With GGA-PBEsol, we obtain for WMoTiC3 (P-6) a volume per atom of 10 Å3/atom.
With GGA-PBEsol, we obtain for Hf4N (Pm-3m) a volume per atom of 18 Å3/atom.
With BEEF-vdW, we obtain for HfZr3N (Pm-3m) a volume per atom of 19 Å3/atom.
With r²SCAN, we obtain for Ge3P4 (Fd-3m) a volume per atom of 19 Å3/atom.
Calculations on GaAlP2 (R3m) with r²SCAN yield a volume per atom of 20 Å3/atom.
Calculations on SrMg2Bi2 (I4/mmm) (-1% biaxial strain in the (001) plane) with GGA-PBEsol yield a volume per atom of 30 Å3/atom.
Calculations on KYO2 (P6_3/mmc) with GGA-PBEsol yield a volume per atom of 16 Å3/atom.
With PET-MAD-S 1.6 (machine-learned potential), we obtain for Fr2BaCl4 (I4/mmm) a volume per atom of 46 Å3/atom.
With PET-OMAD-S (machine-learned potential), we obtain for CsCl-type RuGa a volume per atom of 13 Å3/atom. Measurements on it find a volume of 13.64 Å³/atom (diffraction).
Calculations on Hg5S3SeTe (R3m) with Stillinger-Weber (force field) yield a volume per atom of 27 Å3/atom.
With rVV10, we obtain for ZrSn2S4Se2 (P3m1) (4 GPa) a volume per atom of 22 Å3/atom.
Calculations on ScTiV2P2 (I4mm) with OFR2 yield a volume per atom of 14 Å3/atom.
With GGA-PBEsol, we obtain for PtAgCu2 (Cmmm) a volume per atom of 14 Å3/atom.
With PET-OMAD-S+D3(BJ) (machine-learned potential), we obtain for MgHgZn2Te4 (P-4m2) a volume per atom of 30 Å3/atom.
With GGA-PBEsol, we obtain for MnCoRuSn (Pmmm) a volume per atom of 14 Å3/atom.
Calculations on Cu6ZnGe (P-6m2) with r²SCAN+SOC yield a volume per atom of 12 Å3/atom.
With r²SCAN+D4, we obtain for Li6PO5F (F-43m) a volume per atom of 10 Å3/atom.
Calculations on SrMo2SiGeC (P4mm) with BEEF-vdW yield a volume per atom of 17 Å3/atom.
Calculations on Sc2In2BN5 (R3m) with PET-OMat-S (machine-learned potential) yield a volume per atom of 11 Å3/atom.
Calculations on AgSbSe3 (Cmcm) with mBEEF yield a volume per atom of 26 Å3/atom.
With optB88-vdW, we obtain for KPF6 (Fm-3m) a volume per atom of 19 Å3/atom. When KPF6 (Pa-3) is measured, the volume is 14.32 Å³/atom (diffraction).
Calculations on BaSr5SSe3Te2 (Cm) (uniaxial strain ε = -2.4% along [100]) with GGA-PBEsol yield a volume per atom of 32 Å3/atom.
Calculations on Mg2SSe (R-3m) (+0.5% biaxial strain in the (0001) plane) with r²SCAN yield a volume per atom of 19 Å3/atom.
Calculations on Rb2AsPSe6 (Imm2) with optB88-vdW yield a volume per atom of 32 Å3/atom.